## Heusler TiAlRu2 (Fm-3m, #225)
PBEsol results
volume: 13.7 Å³ per atom

## In3Al3Sb3PAs2 (Cm), at 1.5 GPa
CHGNet 0.3.0 (machine-learned potential) results
remark: doubtful: it relaxed to a cell whose proportions differ from the given one's by over 8%
volume: 27.4 Å³ per atom

## WTi4C5 (R-3m)
GFN1-xTB (tight binding) results
volume: 9.5 Å³ per atom

## NbTa2O6 (P-3m1), -1.2% biaxial strain in the (0001) plane
PBE results
volume: 10.3 Å³ per atom

## Bi2CoNiO6 (P4mm)
PBEsol results
volume: 11.4 Å³ per atom

## WMoSe6 (P4/mmm, #123)
PET-OMAD-S (machine-learned potential) results
volume: 29.1 Å³ per atom

## ScTlSe2 (R-3m, #166)
PBEsol results
lattice constant a: 3.901 Å
lattice constant c: 22.76 Å
density: 6.763 g/cm³
mean distance to the nearest neighbour: 2.834 Å
shortest distance from Tl to its first shell of neighbours: 3.212 Å
longest distance from Tl to its first shell of neighbours: 3.212 Å
measured: a = 3.937, c = 23.194 Å (powder)

## SnSi5Ge6 (Cm, #8), -1.2% uniaxial strain along [100]
GFN1-xTB (tight binding) results
hole mass (harmonic mean over directions): 0.180 m_e
energy relative to the unstrained cell: 1.163 meV/atom
uniaxial stress, positive in tension: -1.318 GPa

## Ti5Mo2C3N4 (Cm, #8), +3% biaxial strain in the (001) plane
PBEsol results
volume: 10.0 Å³ per atom

## ilmenite-type LiAsO3 (R-3)
PBEsol results
static permittivity: 10.9

## CoNiGeSi (Pmc21), +3% uniaxial strain along [100]
PBE results
longest distance from Ni to its first shell of neighbours: 2.821 Å
mean transverse strain: -1.241 %

## BaGaGeH (P3m1, #156), +3% biaxial strain in the (11-20) plane
PBE results
lowest optical phonon at the zone centre (negative if imaginary): 82.95 cm⁻¹

## MnBr2 (C2/m)
LDA results
volume: 24.4 Å³ per atom

## Ni2WSn (Fm-3m, #225)
PW91 results
density of states within about 0.2 eV of the Fermi level: 1.104 states/eV per atom
mean Fermi velocity: 2.740 10⁵ m/s

## SnSiGe2 (Cm, #8), +1% biaxial strain in the (001) plane
PBE0 results
calculated band gap: 1.27 eV

## PbPtSe4, 2D form, on the lattice of SnPtSe4
PBE results
mean distance to the nearest neighbour: 2.576 Å
height between the outermost atoms: 3.176 Å
mean distance from the Pb site to its 6 nearest neighbours: 2.803 Å

## LaFeGa2O6 (I-42m, #121)
PBEsol results
energy of formation: -2.00 eV per atom

## GeSb2Se2Te2, 2D form
LDA results
remark: without LO-TO splitting
top optical phonon: 200 cm⁻¹

## Ge4S3Te (R-3m, #166)
r2SCAN+rVV10 results
remark: doubtful: it includes the strain energy of another functional's geometry
energy of formation: -0.15 eV per atom

## K4Na4SiGe3As8 (C2), -1.2% biaxial strain in the (001) plane
PBE0@PBE results
calculated band gap: 2.07 eV

## stannite-type Cu2ZnGeTe4
PBE+D3(BJ) results
volume: 27.5 Å³ per atom

## GaBN2 (R3m)
LDA results
hole mass (harmonic mean over directions): 0.596 m_e
shear modulus (Hill average): 141.8 GPa
Young's modulus (Hill average): 358.8 GPa
elastic constant C11: 404.5 GPa
elastic constant C12: 179.3 GPa

## Cu2GaAlO4 (P-3m1, #164), +1.2% biaxial strain in the (10-10) plane
MACE-MPA-0 (machine-learned potential) results
remark: without LO-TO splitting
top optical phonon: 697 cm⁻¹

## ThCN (C2/m, #12), +2% biaxial strain in the (100) plane
r²SCAN results
energy relative to the unstrained cell: 5.152 meV/atom
mean in-plane stress, positive in tension: 2.329 GPa

## In3GaAs3Bi (Amm2, #38)
LDA results
bulk modulus: 53 GPa

## Ge5Si3 (P3m1, #156), -0.8% uniaxial strain along [1-100]
PBEsol results
calculated band gap: 0.16 eV

## TaNbN2 (P-6m2, #187)
PBE results
elastic constant C33: 797.7 GPa
elastic constant C44: 231.9 GPa
Poisson's ratio (Hill average): 0.216
longitudinal speed of sound in a polycrystal: 7.501 km/s
transverse speed of sound in a polycrystal: 4.516 km/s
elastic Debye temperature: 669.0 K

## Sr2TiRuO6 (I4/m, #87)
PBE+U results
density of states within about 0.2 eV of the Fermi level: 0.587 states/eV per atom

## Li6PBi (P-6m2, #187), +1.5% biaxial strain in the (0001) plane, other dimensions held
PBEsol results
energy relative to the unstrained cell: 2.334 meV/atom
mean in-plane stress, positive in tension: 1.363 GPa

## HgIn (R-3m), +2.4% biaxial strain in the (0001) plane, other dimensions held
PBEsol results
remark: without LO-TO splitting
top optical phonon: 118 cm⁻¹

## LiMg2Sn (Cm, #8)
LDA results
lattice constant a: 10.88 Å
lattice constant b: 3.328 Å
lattice constant c: 5.139 Å
density: 3.510 g/cm³
mean distance to the nearest neighbour: 2.965 Å
β of the conventional cell: 117.5 °

## In6P5As (Cm, #8)
GFN1-xTB (tight binding) results
remark: without LO-TO splitting
top optical phonon: 455 cm⁻¹